Computed values

- MgFeGe4 (I4/mcm): r²SCAN shear modulus 61.0 GPa, Young's modulus 138 GPa, Poisson ratio 0.13, density 6.24 g/cm³, hydrostatic bulk modulus 59.9 GPa, universal anisotropy index 0.58
- TiNbCu2Si4 (P4mm): r²SCAN shear modulus 112 GPa, Young's modulus 272 GPa, Poisson ratio 0.21, density 5.73 g/cm³, hydrostatic bulk modulus 157 GPa, universal anisotropy index 0.30
- Mo1 Pt6 Ta1 (Pmm2): r²SCAN shear modulus 104 GPa, Young's modulus 278 GPa, Poisson ratio 0.34, density 19.5 g/cm³, hydrostatic bulk modulus 287 GPa, universal anisotropy index 0.50
- Fe2 Mn1 Ru1 (I4/mmm): r²SCAN shear modulus 69.8 GPa, Young's modulus 182 GPa, Poisson ratio 0.31, density 8.69 g/cm³, hydrostatic bulk modulus 156 GPa, universal anisotropy index 3.2
- Ag2In2SiSe6 (Cc): r2SCAN+rVV10 shear modulus 17.0 GPa, Young's modulus 44.1 GPa, Poisson ratio 0.30, density 5.58 g/cm³, hydrostatic bulk modulus 36.4 GPa, universal anisotropy index 0.23 [experimental value: density = 5.5941 g/cm³ (monoclinic, calculated from X-ray cell)]
- As2 La1 Ru2 (I4/mmm): r²SCAN shear modulus 56.1 GPa, Young's modulus 144 GPa, Poisson ratio 0.28, density 8.55 g/cm³, hydrostatic bulk modulus 97.0 GPa, universal anisotropy index 1.4
- NbO-type WN: r²SCAN shear modulus 245 GPa, Young's modulus 603 GPa, Poisson ratio 0.23, density 14.3 g/cm³, hydrostatic bulk modulus 374 GPa, universal anisotropy index 0.46 [experimental value: WN (P-6m2): bulk modulus = 342 GPa (powder, hydrostatic volume compression); WN (hexagonal, P-6m2): density = 15940 kg/m³; WN (phase not stated): Young's modulus = 390 GPa (single crystal)]
- P2 W1 (Cmc2_1): r²SCAN shear modulus 144 GPa, Young's modulus 348 GPa, Poisson ratio 0.21, density 9.20 g/cm³, hydrostatic bulk modulus 197 GPa, universal anisotropy index 0.12 [experimental value: density = 9.17 g/cm³ (MoP2 type), bulk modulus = 234 GPa (equation-of-state fit to compression data)]